Computed values

| Formula | Symmetry | Case | Theory | Remark | Volume per atom [Å3/atom] | observed |
|---|---|---|---|---|---|---|
| GaAlNP | Pmm2 | -2% biaxial strain in the (001) plane | DFT-LDA | - | 14.6 | - |
| ordered W0.5Mo0.5Al5 | P312 | +1.5% uniaxial strain along [1-100] | EAM (force field) | - | 17.1 | - |
| MgZn3O4 | Cm | +1.5% biaxial strain in the (001) plane | CHGNet 0.3.0+D3(BJ) (machine-learned potential) | - | 12.2 | - |
| Cu3Au-type TiPt3 | - | -2.4% biaxial strain in the (001) plane | AM05 | - | 14.4 | unstrained TiPt3 (Pm-3m): volume 14.80 Å³/atom (diffraction) |
| HfZrSi2O8 | I-4m2 | +2% uniaxial strain along [001] | PET-OMat-S+D3(BJ) (machine-learned potential) | - | 11.0 | - |
| AuAg2In | Fm-3m | at 12 GPa | MACE-MPA-0 (machine-learned potential) | - | 17.2 | - |
| PbSrIr2O6 | P-6m2 | - | GGA-PBEsol | - | 13.4 | - |
| 8H-zinc sulfide | - | - | GGA-PBE | - | 20.1 | volume 19.71 Å³/atom (8-layer polytype, diffraction) |
| ZrSSe | P3m1 | - | DFT-LDA | - | 22.4 | - |
| ScCuOS | Pmm2 | - | optB88-vdW | - | 14.9 | - |
| SrV12Mn16 | I-42m | - | GGA-PBE | - | 13.0 | - |
| Ta2VNb3C6 | C2/m | +0.75% biaxial strain in the (100) plane | GGA-PBEsol | - | 10.8 | - |
| Sr7CaSn8O24 | Pm-3m | - | MACE-MPA-0 (machine-learned potential) | - | 13.8 | - |
| Y2AlGaN4 | Pm | - | SevenNet-l3i5 (machine-learned potential) | - | 14.9 | - |
| SrNiOTe | Cmcm | at 6 GPa | GGA-PBE | - | 20.0 | - |
| wurtzite zinc selenide | P63mc | -1.5% biaxial strain in the (0001) plane | MS2 | - | 22.1 | unstrained ZnSe (P63mc): volume 22.39 Å³/atom (diffraction) |
| ReO3-type tungsten trioxide | - | - | DFT-LDA | - | 13.4 | WO3 (P21/c): volume 13.24 Å³/atom (diffraction) |
| Ti2TaWRu4 | P4/mmm | - | PET-OMat-S (machine-learned potential) | - | 15.1 | - |
| ordered W0.5Mo0.5Se2 | P-6m2 | - | PBE+D3(BJ) | - | 19.8 | - |
| Ni2Ge (dinickel germanide) | P63/mmc | -2% biaxial strain in the (0001) plane | GGA-PBE | - | 11.6 | - |
| rock-salt zirconium carbide | - | - | GGA-PBE | - | 13.0 | volume 12.98 Å³/atom (298 K, diffraction) |
| Ga2TeS | Fmmm | - | PET-MAD-S 1.6 (machine-learned potential) | - | 25.6 | - |
| B2 barium sulfide | - | - | PET-OMAD-S (machine-learned potential) | - | 27.1 | BaS (Fm-3m): volume 32.58 Å³/atom (diffraction) |
| ordered FeS0.5Se0.5 | C222 | - | GGA-PBE | - | 18.9 | - |
| Y3Sc4N7 | R-3m | R-3m order with 43% unlike pairs | GGA-PBEsol | - | 12.5 | - |
| Ti3GeO8 | Cmmm | -1.2% biaxial strain in the (010) plane | rigid-ion Morse (force field) | - | 10.0 | - |
| grattarolaite (Fe3PO7) | - | -1.2% biaxial strain in the (0001) plane | GGA-PBE | not the ground state | 12.2 | unstrained Fe3PO7 (R3m): volume 11.54 Å³/atom (diffraction) |
| AlSb | F-43m | +1.5% biaxial strain in the (001) plane | PBE+D3 | - | 30.2 | unstrained AlSb (F-43m): volume 28.86 Å³/atom (diffraction) |
| BaCaSb4 | Pm | -0.8% biaxial strain in the (001) plane | PET-OMat-S (machine-learned potential) | - | 32.7 | - |
| LaMnBiO | P4/nmm | at 4 GPa | CHGNet 0.3.0 (machine-learned potential) | - | 21.4 | - |
| Au3Pd3In2Sn | P3m1 | - | GGA-PBE | - | 19.5 | - |
| Th2BiPTe2 | P-4m2 | - | GGA-PBEsol | - | 27.7 | - |